We ran GGA-PBEsol on Pb₂HfTiO₆ (space group R3m, rhombohedral) and found that its effective mass of electrons is 1.28 m₀.

When Ba₂SrTi₃O₉ (space group Cmmm, orthorhombic) is calculated with GGA-PBE, the effective mass of electrons is 0.60 m₀.

When CaTi₄Se₈ (space group R-3m, rhombohedral) is calculated with MACE-MPA-0 (machine-learned potential), the enthalpy of formation is -1.29 eV atom⁻¹.

We ran rev-vdW-DF2 on PtCu₅Al₆ (space group Pmmm, orthorhombic) and found that its mean density of states in a window of roughly ±0.4 eV centred on E_F is 0.235 states/eV per atom.

When Ru2Co3AgAl6 (space group P-3m1) is calculated with PET-OMat-S (machine-learned potential), the enthalpy of formation is -0.49 eV atom⁻¹.

We ran GGA-PBE on RuH₃ (space group R-3c, rhombohedral) and found that its ρ_calc is 6.669 g/cc, its ⟨d_NN⟩ is 1.744 Å, its lattice parameter a is 4.360 Å, its unit-cell parameter c is 9.445 Å and its mean distance d_avg of the 6 nearest atoms from the Ru site is 1.744 Å.

When a sheet of WMoSe₄ is calculated with GGA-PBEsol, the electron affinity (EA) is 3.81 eV.

When Li₈SnO₆ (space group R-3, rhombohedral) (+2% equibiaxial strain in (10-10), other strain components zero) is calculated with PET-OMat-S (machine-learned potential), the ΔE vs. the undeformed cell is 4.780 meV atom⁻¹ and the direction-averaged in-plane stress σ_ip (positive for tension) is 4.053 GPa.

We ran PET-OMat-S (machine-learned potential) on PbSnSSe (space group R3m) and found that its bulk modulus K is 37 GPa.

We ran r2SCAN+rVV10 on BaSrTi2O6 (space group Fm-3m) and found that its calculated smallest direct gap is 2.221 eV. In the lab, BaSrTi2O6 (alloy, Pm-3m) shows a smallest direct gap of 3.96 eV (film, optical transmittance).

We ran GGA-PBEsol on BaSrZr2O6 (space group Amm2) (+1% uniaxial strain along [001]) (remark: doubtful) and found that its hole eff. mass (directional harmonic avg.) is 1.353 m₀.

When TaSi₅C₅Sn (space group P3, trigonal) is calculated with r²SCAN, the calculated VBM–CBM gap is 0.00 eV.

When Cd₃ZnS₄ (space group P-43m, cubic) is calculated with Stillinger-Weber (force field), the average volume per atom is 23.5 Å3/atom.

When Sn (space group P4₃2₁2, tetragonal) is calculated with GGA-PBE (remark: doubtful: it includes the strain energy of another functional's geometry), the total energy with respect to the diamond structure is 88.66 meV atom⁻¹.

We ran PET-OMat-S (machine-learned potential) on MnFePd₃Co₃ (space group Amm2, orthorhombic) and found that its enthalpy of formation is -0.01 eV atom⁻¹.

We ran GGA-PBEsol on hexagonal Gd2O3 (space group P-3m1) and found that its lattice parameter a is 3.706 Å, its unit-cell parameter c is 5.836 Å, its ρ_calc is 8.673 g/cc, its ⟨d_NN⟩ is 2.299 Å, its minimum first-shell coordination distance d_min of Gd is 2.229 Å and its maximum distance from Gd to its first-shell neighbors is 2.581 Å. When Gd2O3 (body-centred cubic, Ia-3) is measured, the density is 7.407 g/cm³ (288 K).